Simulation summary

With DFT (r2SCAN), we obtain for W2C (P-31m) a V/N of 12 Å^3/atom.

Calculations on Cd2Ge2Sb3P (No. 5) with r²SCAN+rVV10 yield a V/N of 29 Å^3/atom.

Calculations on TbNiGa (Pnma) with DFT (r2SCAN) yield a V/N of 18 Å^3/atom.

With DFT (r2SCAN), we obtain for Co3GaGe2 (No. 191) a V/N of 14 Å^3/atom.

Calculations on HfRhGa (P-62m) with DFT (r2SCAN) yield a V/N of 16 Å^3/atom.

Measurements on Cr2Te3 (P-31c) find a volume of 24.27 Å³/atom (diffraction). Calculations on Cr2Te3 (No. 163) with DFT (r2SCAN) yield a V/N of 26 Å^3/atom.

With DFT (r2SCAN), we obtain for double perovskite Ba2ZnMoO6 a V/N of 13 Å^3/atom.

In experiments on InOF (Fddd), the volume is 12.48 Å³/atom (diffraction). Calculations on InOF (Fddd) with DFT (r2SCAN) yield a V/N of 13 Å^3/atom.

With hybrid DFT (HSE06), we obtain for HfVO4 (No. 13) a V/N of 10 Å^3/atom.

Calculations on Pr12Ni6Tl (No. 204) with DFT (r2SCAN) yield a V/N of 27 Å^3/atom.

Calculations on Sc2OSe2 (No. 62) with DFT (r2SCAN) yield a V/N of 19 Å^3/atom.

Calculations on Fe2Ti2O7 (No. 12) with r²SCAN+U yield a V/N of 12 Å^3/atom.